First-principles data

compound  space group  case  method  remark  result  experiment
CrRu2In  R-3m  -  WC  not the ground state  density of states within about 0.4 eV of the Fermi level 1.075 states/eV per atom; largest spin moment on one atom 1.732 μB  -
molybdenum  Im3̄m  -  DFT (PBEsol)  -  density of states within about 0.4 eV of the Fermi level 0.666 states/eV per atom; Drude plasma energy (mean over directions) 8.838 eV; resistivity times mean free path, ρλ (mean over directions) 5.861 10⁻¹⁶ Ω m²  plasma energy 7.46 eV (Drude fit by eye to infrared optical constants); Mo (Im-3m): product of resistivity and mean free path 7.7 10⁻¹⁶ Ω m² (film, 295 K, by Fuchs' model, Fuchs-Sondheimer fit of resistivity against thickness)
Ti₃CoIr₂Al₆  Cmmm  under 5 GPa  r2SCAN meta-GGA  -  density of states within about 0.4 eV of the Fermi level 0.590 states/eV per atom  -
Mg3La3Cu2AuZn3  Imm2  -  r2SCAN meta-GGA  -  density of states within about 0.4 eV of the Fermi level 0.527 states/eV per atom; highest zone-centre vibration of the computed cell 202.2 cm⁻¹; energy of mixing from MgLaCuZn and MgLaAuZn in the F-43m structure 1.857 meV/atom  -
NiAu₂Ag  Cm  -  DFT (PBEsol)  -  density of states within about 0.4 eV of the Fermi level 0.853 states/eV per atom; shear modulus (Hill average) 36.77 GPa; Young's modulus (Hill average) 102.7 GPa; highest zone-centre vibration of the computed cell 208.1 cm⁻¹; Poisson's ratio (Hill average) 0.397; longitudinal speed of sound in a polycrystal 3.764 km/s  -
Sc₃Bi₂Se  C2/m  -  WC  -  density of states within about 0.4 eV of the Fermi level 0.468 states/eV per atom  -
Rh2PdAuNi4Ge4  I4mm  +1.6% biaxial strain in the (001) plane, other dimensions held  r2SCAN meta-GGA  -  density of states within about 0.4 eV of the Fermi level 0.326 states/eV per atom; energy relative to the unstrained cell 8.161 meV/atom; mean in-plane stress, positive in tension 5.776 GPa  -
Ga4AsBi3  I-42m  -  LAK  -  density of states within about 0.4 eV of the Fermi level 0.051 states/eV per atom  -
VIr3  Pm-3m  -  optB88-vdW  -  density of states within about 0.4 eV of the Fermi level 0.676 states/eV per atom  -
Sc₆IrRu₃Tl₂  I4mm  -  vdW-DF  -  density of states within about 0.4 eV of the Fermi level 0.428 states/eV per atom  -
Sc₃SeS₂  Cmcm  -  DFT (PBEsol)  -  density of states within about 0.4 eV of the Fermi level 0.634 states/eV per atom; shear modulus (Hill average) 61.09 GPa; Young's modulus (Hill average) 152.7 GPa; highest zone-centre vibration of the computed cell 306.8 cm⁻¹; energy of mixing from ScS and ScSe in the P63/mmc structure 10.35 meV/atom; Poisson's ratio (Hill average) 0.249  -
Zr₂TiTe₂  Cmcm  -  rVV10  -  density of states within about 0.4 eV of the Fermi level 0.818 states/eV per atom; shear modulus (Hill average) 30.27 GPa; Young's modulus (Hill average) 74.99 GPa; highest zone-centre vibration of the computed cell 222.8 cm⁻¹; energy of mixing from Zr3Te2 and Ti3Te2 in the I4/mmm structure 33.96 meV/atom; Poisson's ratio (Hill average) 0.239  -
Mo2RuAl9  P312  -  DFT (PBEsol)  -  density of states within about 0.4 eV of the Fermi level 0.398 states/eV per atom; shear modulus (Hill average) 81.78 GPa; Young's modulus (Hill average) 206.0 GPa; elastic constant C11 237.1 GPa; elastic constant C12 96.24 GPa; elastic constant C13 89.81 GPa  -
Pt3S8  R-3  -  r²SCAN-L  -  density of states within about 0.4 eV of the Fermi level 0.489 states/eV per atom  -
HfTi₅Mo₂Ga₄  C2/m  +1.6% (001) biaxial strain  optB88-vdW  -  density of states within about 0.4 eV of the Fermi level 0.651 states/eV per atom  -
Sc₆As₂PSe₃  C2/m  -  DFT-LDA  -  density of states within about 0.4 eV of the Fermi level 0.387 states/eV per atom  -
RuCd₂  I4/mcm  fixed RuSn₂ cell  HISS  -  density of states within about 0.4 eV of the Fermi level 0.415 states/eV per atom; highest zone-centre vibration of the computed cell 257.1 cm⁻¹  -
Rh₅Pb  P2/m  -  HSE06 hybrid DFT  -  density of states within about 0.4 eV of the Fermi level 0.804 states/eV per atom  -
SrLuCo₄Ge₄  Cmmm  -  optPBE-vdW  -  density of states within about 0.4 eV of the Fermi level 0.705 states/eV per atom  -
Si₆GeCSn₄  C2  +2.4% biaxial strain in (001), no Poisson relaxation  optB88-vdW  -  density of states within about 0.4 eV of the Fermi level 0.149 states/eV per atom  -
La₃Y₃Hg₃Mg₂Al  Imm2  -  r²SCAN+SOC  -  density of states within about 0.4 eV of the Fermi level 0.805 states/eV per atom  -
PtPbS  Pca2₁  -  r2SCAN meta-GGA  -  density of states within about 0.4 eV of the Fermi level 0.139 states/eV per atom  -
Mn₉Co₂Pt  P3̄m1  -  HSE06 hybrid DFT  -  density of states within about 0.4 eV of the Fermi level 0.788 states/eV per atom  -
Sc₃CoAl₃Ge₂  P6̄2m  -  r2SCAN meta-GGA  -  density of states within about 0.4 eV of the Fermi level 0.336 states/eV per atom  -